Experiment gives undoped YCuO2 (phase not stated) an optical gap of 3.5 eV. According to HSE06, a H-for-O substitution (HO) in delafossite YCuO2 [R-3m, rhombohedral] (1/14 substitution) has a calculated widest gap near the Fermi level of 3.401 eV and a calculated gap between filled and empty levels of 0.000 eV. At the r2SCAN+rVV10 level, Mg2CdZn5O8 [R3m, rhombohedral] shows a calculated widest gap near the Fermi level of 0.674 eV and a calculated gap between filled and empty levels of 0.674 eV. At the HSE06 level, a Ni-for-Si substitution (NiSi) (site 1 of 2) in 9R perovskite BaSiO3 (with 8.33% nickel) shows a calculated widest gap near the Fermi level of 3.079 eV and a calculated gap between filled and empty levels of 3.079 eV. According to HSE06, an As-for-Se substitution (AsSe) in SrLaAgSSe2 [Cmcm, orthorhombic] (1/12 substitution) (remark: doubtful) has a calculated widest gap near the Fermi level of 1.444 eV, a net spin moment of the cell of 1 μB and a largest spin moment on one atom of 0.376 μB. According to vdW-DF2, a 2D sheet of InCrS3 has a calculated widest gap near the Fermi level of 1.237 eV and a calculated gap between filled and empty levels of 1.237 eV. At the HSE06 level, In6P2As3Sb [C2, monoclinic] shows a calculated widest gap near the Fermi level of 0.561 eV and a calculated gap between filled and empty levels of 0.561 eV. According to PBEsol, a neutral Sn monovacancy (VSn) (8-fold site) in CsRb3Cd2Sn2 [Pm, monoclinic] (32 atoms per supercell) has a calculated widest gap near the Fermi level of 0.227 eV and a calculated gap between filled and empty levels of 0.000 eV. According to AM05, wurtzite-stannite Cu2HgSiS4 has a calculated widest gap near the Fermi level of 0.842 eV and a calculated gap between filled and empty levels of 0.842 eV. According to r2SCAN+rVV10, ScAl2CNO [R-3m] has a calculated widest gap near the Fermi level of 0.447 eV and a calculated gap between filled and empty levels of 0.447 eV. According to LC-ωPBE, Se18S8I [P1, triclinic] (dopants on nearby sites) has a calculated widest gap near the Fermi level of 6.358 eV and a calculated gap between filled and empty levels of 6.358 eV. At the HISS level, PbTiO3 [C2/c, monoclinic] shows a calculated widest gap near the Fermi level of 4.340 eV and a calculated gap between filled and empty levels of 4.340 eV. At the r2SCAN+rVV10 level, a Pb-for-Sn substitution (PbSn) (next to 4 S and 2 Se) in a sheet of HfSn2S3Se3 (with 25% lead) shows a calculated widest gap near the Fermi level of 0.408 eV and a calculated gap between filled and empty levels of 0.408 eV. At the HSE06 level, a Sb-for-Ge substitution (SbGe) (site 3 of 3) in Ge5Si3 [P-4m2, tetragonal] (1/20 substitution) (remark: doubtful: the k-mesh, or the interpolation on it, may be too coarse) shows a calculated widest gap near the Fermi level of 0.913 eV. At the HSE06 level, Na2HgSe2 [I4/mmm, tetragonal] shows a calculated widest gap near the Fermi level of 1.984 eV and a calculated gap between filled and empty levels of 1.984 eV. According to r²SCAN, Tl2BiAsTe4 [P2/m, monoclinic] has a calculated widest gap near the Fermi level of 0.360 eV and a calculated gap between filled and empty levels of 0.360 eV. Measurements on undoped CaSnO3 (R-3) find a band gap of 4.4 eV (powder, optical absorption). At the HSE06 level, a S-for-O substitution (SO) in ilmenite-type CaSnO3 (1/24 substitution) shows a calculated widest gap near the Fermi level of 4.104 eV and a calculated gap between filled and empty levels of 4.104 eV. According to r²SCAN, a neutral Sc monovacancy (VSc) (site 4 of 4) in Sc4In2AlN7 [Cm, monoclinic] (42 atoms per supercell) has a calculated widest gap near the Fermi level of 1.723 eV and a calculated gap between filled and empty levels of 0.000 eV. According to HSE12s, an O-for-F substitution (O(F)) (site 3 of 3) in VB2F8 [C2/m, monoclinic] (with 6.25% oxygen) (remark: doubtful) has a calculated widest gap near the Fermi level of 3.414 eV. According to HSE06, Ga4Al4NP7 [P1, triclinic] has a calculated widest gap near the Fermi level of 1.005 eV and a calculated gap between filled and empty levels of 1.005 eV. In the lab, undoped La2Sn2O7 (pyrochlore, Fd-3m) shows a band gap of 4.5 eV. At the DD-RSH-CAM level, a Si-for-O substitution (SiO) (next to 2 Sn) in La2Sn2O7 pyrochlore (1/28 substitution) shows a calculated widest gap near the Fermi level of 2.626 eV and a calculated gap between filled and empty levels of 2.626 eV. According to r2SCAN+D3(BJ)-ATM, a Br-for-S substitution (BrS) (site 2 of 3) in AlPS3Se [P1, triclinic] (1/18 substitution) has a calculated widest gap near the Fermi level of 0.821 eV and a calculated gap between filled and empty levels of 0.821 eV. According to HSE06, Mg substituting for Ga (site 1 of 3) in GaAlAsSb [Cm] (1 in 9) (remark: doubtful: the k-mesh, or the interpolation on it, may be too coarse) has a calculated widest gap near the Fermi level of 1.131 eV. According to mBEEF, a Sn-for-Cu substitution (SnCu) in CuC2N3 [Cmcm, orthorhombic] (1/6 substitution) (remark: doubtful: the moment doesn't fit the electron count, so bands are partly filled on this k-mesh) has a calculated widest gap near the Fermi level of 0.890 eV and a calculated gap between filled and empty levels of 0.000 eV. According to AM05, AlSi6CGe6 [P1, triclinic] (two widely spaced dopants) has a calculated widest gap near the Fermi level of 0.230 eV and a calculated gap between filled and empty levels of 0.000 eV.